According to HSE06+D3(BJ), Sc2S2Se (R3m) has a volume of 21 Å³ per atom. According to LDA, monochlorogermane (GeH3Cl) (Cmc21, orthorhombic) ((001) biaxial strain, ε = +2%) has a volume of 14 Å³ per atom. According to PET-OMat-S (machine-learned potential), Hf3Rh4Ni (P4/mmm) has a volume of 16 Å³ per atom. According to PET-OMAD-S (machine-learned potential), Sr2Ag2PSb (P-6m2, hexagonal) ((10-10) biaxial strain, ε = +3%) has a volume of 26 Å³ per atom. At the HSE06+D3 level, C8H18As2O4 (C2/m, monoclinic) (external pressure of 4 GPa) shows a volume of 9 Å³ per atom. At the r2SCAN+D3(BJ) level, Ta2ReTe3S3 (Cm, monoclinic) shows a volume of 23 Å³ per atom. At the SevenNet-l3i5 (machine-learned potential) level, Ag2TlNbO4 (I-42m) shows a volume of 18 Å³ per atom. At the MACE-MPA-0 (machine-learned potential) level, Ta2Ru (P-3m1) shows a volume of 17 Å³ per atom. At the PBEsol level, In2Al3PAs4 (Imm2) shows a volume of 24 Å³ per atom. At the MS2 level, LaGa2 (P6/mmm, hexagonal) ([1-100] axis strained uniaxially by +1%) shows a volume of 24 Å³ per atom. Experiment gives unstrained LaGa2 (P6/mmm) a volume of 23.72 Å³/atom (293 K, diffraction). At the HISS+SOC level, HfVSb (I4/mmm, tetragonal) shows a volume of 19 Å³ per atom. According to MS-PBEl, elemental ruthenium (Ru) has a volume of 13 Å³ per atom. When it is measured, the volume is 13.55 Å³/atom (diffraction). At the r2SCAN level, ZnNi3S4 (P-43m) shows a volume of 17 Å³ per atom. According to r2SCAN, Na2Al2As3 (P21/c, monoclinic) ((010) biaxial strain, ε = +2.4%) has a volume of 24 Å³ per atom. When unstrained Na2Al2As3 (P21/c) is measured, the volume is 22.70 Å³/atom (diffraction). According to optB88-vdW, Si (Pm-3m) (+0.75% biaxial strain in the (001) plane) (remark: doubtful: the k-mesh, or the interpolation on it, may be too coarse) has a volume of 17 Å³ per atom. Experimentally, unstrained Si (Fd-3m) has a volume of 20.02 Å³/atom (298 K, diffraction). According to TM, Sc4TiCd5 (P4/mmm, tetragonal) has a volume of 21 Å³ per atom. At the EAM (force field) level, TiMoCo3Pt3 (P-4m2, tetragonal) shows a volume of 14 Å³ per atom. At the PBEsol level, VFe5S8 (Pm, monoclinic) shows a volume of 15 Å³ per atom. At the HSE06+D3 level, C10H5F5Fe (P21/m, monoclinic) shows a volume of 11 Å³ per atom. Measurements on it find a volume of 10.81 Å³/atom (100 K, diffraction). According to rev-vdW-DF2, ZrMo3Se8 (R-3m) has a volume of 21 Å³ per atom. At the PBEsol level, Hf3TaAu8 (Immm, orthorhombic) shows a volume of 18 Å³ per atom. At the r2SCAN level, AgSn2InTe4 (P2/m, monoclinic) shows a volume of 29 Å³ per atom. At the HSE06 level, UPt2Sn (P63/mmc, hexagonal) ((0001) biaxial strain, ε = +2.4%) (remark: doubtful) shows a volume of 22 Å³ per atom. According to r2SCAN, WTeO6 (Cmmm) (+1.6% biaxial strain in the (100) plane) has a volume of 15 Å³ per atom. According to PBEsol, delta-AuSn ([0001] axis strained uniaxially by -1.5%) has a volume of 22 Å³ per atom. Experiment gives unstrained AuSn (P63/mmc) a volume of 22.35 Å³/atom (diffraction). At the PET-OMat-S (machine-learned potential) level, Pb5HgSe6 (C2/m, monoclinic) shows a volume of 29 Å³ per atom. According to OFR2, HfIr5Sn4 (P4/mmm, tetragonal) has a volume of 17 Å³ per atom. At the r2SCAN level, B5P2Bi2Sb (R3m, rhombohedral) ((11-20) biaxial strain, ε = -3.6%) shows a volume of 15 Å³ per atom. At the SevenNet-l3i5 (machine-learned potential) level, CrRhPd6 (P4/mmm) shows a volume of 15 Å³ per atom. According to optB86b-vdW, TiW3S7Te (P3m1, trigonal) has a volume of 19 Å³ per atom. According to LDA, C20H10N2 (P-1) has a volume of 9 Å³ per atom. Measurements on C20H10N2 (P-1) find a volume of 10.24 Å³/atom (100 K, diffraction). According to r2SCAN, AuAgCo6In4 (P3m1, trigonal) has a volume of 16 Å³ per atom.